First-principles data

Experimentally, unstrained MnTe (NiAs type (B8), P63/mmc) has a = 4.13, c = 6.71 Å. Experimentally, unstrained MnTe (α, NiAs type, P63/mmc) has a density of 6.14 g/cm³ (from older lattice constants, X-ray lattice constants). Calculations on MnTe (P63/mmc) (+0.5% biaxial strain in the (11-20) plane) with DFT (PBEsol) yield a unit-cell edge length a of 3.983 Å, a unit cell dimension c of 6.220 Å, a density of 7.123 g/cc, an average distance from each atom to its closest neighbor of 2.770 Å, a shortest Mn nearest-neighbour distance of 2.770 Å and a largest Mn–ligand distance in the first coordination shell of 3.110 Å. With r2SCAN+rVV10, we obtain for AgScBr4 (No. 10) a directionally averaged hole effective mass (harmonic mean) of 1.048 m_0. Calculations on orthorhombic tridymite (silicon(IV) oxide) (No. 20) (+0.75% uniaxial strain along [100]) with PET-MAD-S 1.6 (machine-learned potential) yield an E(ε) − E(0) of 0.135 meV atom⁻¹ and a uniaxial normal stress (compression negative) of 0.294 GPa. With MACE-MPA-0 (machine-learned potential), we obtain for AlNi2Ag (No. 156) (-2.4% biaxial strain in the (10-10) plane) a mean atomic volume of 13.4 Å³ per atom. With DFT (PBE), we obtain for ordered Ba0.5Sr0.5RuO3 (No. 44) a largest Ba–ligand distance in the first coordination shell of 3.052 Å. With rev-vdW-DF2, we obtain for SnOS (P3m1) (on the lattice of PtOS) a theoretical band gap Eg of 0.00 eV. With DFT (PBE), we obtain for SrFe2HfO6 (R32) an electronic density of states near the Fermi level (within about 0.2 eV) of 0.455 states/eV per atom, a degree of spin polarisation around EF of -63.34 % and a maximum local spin moment of 2.781 μB. With rev-vdW-DF2, we obtain for Ge3C2 (No. 44) (at 8 GPa) a largest C–ligand distance in the first coordination shell of 1.926 Å and a volume change of -6.590 %. With PW91, we obtain for GaAlN2 (Cm) a theoretical minimum direct energy gap of 2.845 eV. Calculations on a 2D sheet of ordered Sb2S1.5Se0.5Te (+2.4% uniaxial strain in its plane, at right angles to a shortest lattice vector, other dimensions held) with DFT (PBEsol) yield an E(ε) − E(0) of 3.087 meV atom⁻¹ and a σ2D (uniaxial, tensile positive) of 1.409 N/m. With HSE06@PBE, we obtain for Cd2Zr2P3Cl3 (C2/m) (+3% uniaxial strain along [001]) a theoretical minimum direct energy gap of 1.553 eV. Calculations on ZrTaN2 (No. 156) with MACE-MPA-0 (machine-learned potential) (remark: doubtful: it relaxed to a cell whose proportions differ from the given one's by over 8%) yield a formation enthalpy of -1.09 eV/atom. When Pd (Fm-3m) is measured, the volume is 14.71 Å³/atom (diffraction). Calculations on face-centered cubic palladium with EAM (force field) yield a mean atomic volume of 14.7 Å³ per atom. In experiments on unstrained GaP (F-43m), the Poisson's ratio is 0.31 (single crystal), the longitudinal speed of sound is 6.32 km/s (298 K) and the transverse speed of sound is 3.75 km/s. In experiments on unstrained GaP (zincblende, F-43m), the Debye temperature is 445 K. Calculations on gallium monophosphide (GaP) (No. 186) (on the lattice of InP) with DFT (PBE) (remark: doubtful) yield an elastic constant C44 of 29.78 GPa, a Hill-averaged Poisson ratio of -0.045, an aggregate compressional wave velocity VP of 4.422 km s⁻¹, a transverse elastic wave velocity in the polycrystal of 3.194 km s⁻¹ and a Debye temperature ΘD from the average sound velocity of 344.9 K. With revTPSS, we obtain for InBN2 (No. 156) a theoretical band gap Eg of 0.58 eV. Calculations on ordered AlSb0.25As0.75 (No. 215) with GFN1-xTB (tight binding) yield a mean atomic volume of 22.6 Å³ per atom. Calculations on Zn7S6Se (Imm2) (-1.5% biaxial strain in the (001) plane) with DFT (PBEsol) yield a me* of 0.16 m_0. In the lab, unstrained SrRuO3 (phase not stated) shows a band gap of 0 eV (metallic, no gap). Calculations on SrRuO3 (I4/mcm) (+2% uniaxial strain along [110]) with DFT (LDA) yield a theoretical band gap Eg of 0.00 eV. With DFT (LDA), we obtain for Cd2ZnCl6 (C2/m) (-0.8% biaxial strain in the (010) plane) a me* of 0.31 m_0. Calculations on TiSiC2 (P3m1) with PET-OMat-S (machine-learned potential) (remark: without LO-TO splitting) yield a highest optical phonon frequency at Γ of 810 1/cm. Calculations on ordered Ga0.5In1.5O3 (No. 148) with DFT (r2SCAN) yield an elastic constant C33 of 181.0 GPa, an elastic constant C44 of 58.37 GPa, a Hill-averaged Poisson ratio of 0.292, an aggregate compressional wave velocity VP of 5.920 km s⁻¹, a transverse elastic wave velocity in the polycrystal of 3.211 km s⁻¹ and a Debye temperature ΘD from the average sound velocity of 460.9 K. With PET-MAD-S 1.6 (machine-learned potential), we obtain for ordered In0.5Ga0.5N (No. 160) a mean atomic volume of 13.5 Å³ per atom. With MACE-MPA-0 (machine-learned potential), we obtain for InGaZnO4 (R3m) (+1% uniaxial strain along [11-20]) a mean atomic volume of 12.2 Å³ per atom. With r2SCAN+D3(BJ), we obtain for MoW2NbS5Te3 (No. 6) (-1% biaxial strain in the (001) plane) a mean atomic volume of 20.7 Å³ per atom.